First-principles data

1. monoclinic Mn5Cr2SbO12 (C2/m): PBE+U average volume per atom 11 Å^3/atom
2. ZrPdSe4 (P2/m): vdW-DF formation enthalpy -0.8 eV/atom
3. tetragonal Cr4Zr4Si5P2 (I4/mmm): DFT-PBE highest spin moment of any atom 0.000 Bohr magnetons
4. monoclinic AlCu2ScO4 (P2/m): GW (G₀W₀@PBE) calculated minimum direct energy gap 3.129 eV
5. trigonal Ge5Sn3 (P3m1), (11-20) in-plane biaxial strain of -3%: DFT-PBE average volume per atom 27 Å^3/atom
6. tetragonal TaLuCa2O6 (P4/mmm): r²SCAN+D3(BJ) average volume per atom 14 Å^3/atom
7. trigonal Hf2ThO6 (P-31m): SevenNet-0 (machine-learned potential) isotropic shear modulus μ (Hill approximation) 63.23 GPa, Hill Young's modulus E_H 168.2 GPa, highest Γ-point phonon frequency of the simulation cell 651.2 cm-1, Poisson's ratio (Voigt–Reuss–Hill average) 0.330, longitudinal wave speed c_L in a polycrystal 5.296 km/s, shear sound speed (polycrystalline) 2.669 km/s
8. monoclinic AlGa6Sb2As5 (Cm): PBEsol0 calculated band-gap energy 1.3 eV
9. trigonal GaScN2 (P3m1): GW (G₀W₀@PBEsol) calculated band-gap energy 3.1 eV
10. demicheleite-(Cl) (bismuth sulfochloride), (001) in-plane biaxial strain of -1%: PBE+D3(BJ) average volume per atom 25 Å^3/atom [experiment: unstrained BiSCl (Pnma): volume 25.79 Å³/atom (diffraction)]
11. rhombohedral Al2LuLaO6 (R32), at 8 gigapascals: DFT-PBE cell parameter a 5.284 Å, unit-cell edge length c 12.79 Å, ρ_calc 7.473 g/cm^3, ⟨d_NN⟩ 1.972 Å, avg. NN distance at the Lu site (3 neighbors) 2.234 Å
12. Mn3S2Te (P3m1): DFT-PBE (remark: not the ground state) density of states within about 0.2 eV of the Fermi energy 0.460 states/eV per atom, degree of spin polarisation around E_F -53.79 %, highest spin moment of any atom 4.202 Bohr magnetons
13. orthorhombic MoPAs (Cmc2_1), ε_[100] = +1.2%, uniaxial: DFT (r2SCAN) longest center-to-vertex distance in the P coordination polyhedron 2.498 Å, strain averaged over the two transverse directions -0.287 %
14. monoclinic Zn4S3O (Cm), (010) in-plane biaxial strain of +1.2%: HSE06@PBE calculated band-gap energy 1.7 eV
15. orthorhombic MoWO6 (Pmm2), (010) in-plane biaxial strain of +1.5%: hybrid DFT (HSE06) calculated minimum direct energy gap 1.846 eV
16. ZrTaVSi6 (P2), +1.5% uniaxial strain along [010]: SCAN density of states within about 0.2 eV of the Fermi energy 0.269 states/eV per atom
17. hexagonal MoZrLi2O4 (P-6m2), +3% biaxial (0001) strain at constant perpendicular cell length: rVV10 density of states within about 0.2 eV of the Fermi energy 0.598 states/eV per atom
18. orthorhombic Al2ZnS2Se2 (Cmm2): DFT (LDA) bulk modulus 56 GPa
19. tetragonal FeLaSi (P4/nmm), at 10 gigapascals: DFT-PBEsol volumetric change -10.50 %
20. rhombohedral Sc2GaLaO6 (R3), with the lattice vectors of LaGaAl2O6: DFT-PBE bulk modulus 264 GPa
21. tetragonal AlGaCu2Se4 (I-4): rSCAN (remark: doubtful: it includes the strain energy of another functional's geometry) formation enthalpy -0.7 eV/atom
22. rhombohedral LaCsCl4 (R-3m), at 3 gigapascals: SevenNet-0 (machine-learned potential) (remark: without LO-TO splitting) top zone-centre optical mode 238 cm-1
23. orthorhombic ReMoS2Te2 (Imm2): DFT-PBE density of states within about 0.4 eV of the Fermi energy 0.408 states/eV per atom
24. SnGeO4 (Pmn21), +4.5% uniaxial strain along [100], other dimensions held: MACE-MPA-0+D3(BJ) (machine-learned potential) strain energy E_s 24.24 meV per atom, uniaxial tensile stress (negative in compression) 15.05 GPa
25. ruthenium (Ru), at 12 gigapascals: rSCAN density of states within about 0.2 eV of the Fermi energy 0.751 states/eV per atom
26. rhombohedral Cu2Pt3Co3 (R3m): revPBE density of states within about 0.2 eV of the Fermi energy 0.765 states/eV per atom, degree of spin polarisation around E_F -50.93 %, highest spin moment of any atom 1.968 Bohr magnetons
27. IrWS (Pmn21): BLYP calculated band-gap energy 0.0 eV
28. trigonal Zn6Cd2S5Se3 (P3m1), +1.5% biaxial (11-20) strain at constant perpendicular cell length: DFT-PBEsol ⟨d_NN⟩ 2.400 Å, shortest Se–neighbor distance in the first coordination shell 2.448 Å, longest center-to-vertex distance in the Se coordination polyhedron 2.642 Å
29. chalcopyrite magnesium silicon nitride (I-42d): DFT-PBE average volume per atom 11 Å^3/atom
30. tetragonal InBiO2Te (I4mm), with the lattice vectors of BiInO2Se: hybrid DFT (HSE06) calculated band-gap energy 0.0 eV
31. L12 Pt3Cu (Pm-3m), +3.6% shear, axes [110] and [001]: SevenNet-l3i5 (machine-learned potential) strain energy E_s 5.412 meV per atom, tangential stress 3.242 GPa
32. monoclinic Co3PtSi4 (Pm): GFN1-xTB (tight binding) average volume per atom 13 Å^3/atom